DFT results

| formula | space group | system | expt. | functional | remark | result |
|---|---|---|---|---|---|---|
| Ca₂BiNbO₆ | Amm2, no. 38 | - | - | PBEsol | doubtful | directionally averaged hole effective mass (harmonic mean) 1.626 m0 |
| LAO | P6₃/mmc, no. 194 | - | La2Al2O6 (R-3c): formation enthalpy = -3588 kJ/mol (298 K) | PBE | - | E_form -3.06 eV/atom |
| Ba₃HfSn₂O₉ | P4/mmm, no. 123 | - | - | LAK | doubtful: it includes the strain energy of another functional's geometry | E_form -2.97 eV/atom |
| LiAlBiNbO6 | Pm | - | - | WC | doubtful: it includes the strain energy of another functional's geometry | E_form -2.39 eV/atom |
| BaPbHf2O6 | P4/mmm | at 5 GPa | - | PBE | - | atomic volume 14.1 Å^3/atom |
| TiSiO4 | Cmmm | - | - | PBEsol | without LO-TO splitting | ω_max(Γ) 849 cm-1 |
| Cs3Ca2Cl7 | I4/mmm | on the lattice of Rb3Ca2Cl7 | - | mBJ | - | conduction-band effective mass 0.90 m0 |
| InGaS₃ | R3̄, no. 148 | -0.75% [0001] uniaxial strain | - | PBE | - | elastic strain energy 0.370 meV atom⁻¹; uniaxial normal stress (compression negative) -0.762 GPa |
| bismuth | Fm3̄m, no. 225 | - | Bi (R-3m): volume = 35.39 Å³/atom (diffraction) | r2SCAN | - | atomic volume 31.3 Å^3/atom |
| La₂PdSi₆ | Amm2, no. 38 | - | - | PET-OMat-S (machine-learned potential) | without LO-TO splitting | ω_max(Γ) 439 cm-1 |
| ordered AlP₀.₅As₀.₅ | P3m1, no. 156 | (0001) plane strained biaxially by +3% | - | GFN1-xTB (tight binding) | - | elastic strain energy 16.67 meV atom⁻¹; mean in-plane normal stress in the tension-positive convention 3.893 GPa |
| Ga₃PAs₂ | P3m1, no. 156 | P3m1 chemical order, 33% hetero-pairs | - | LDA | - | E_form -0.32 eV/atom |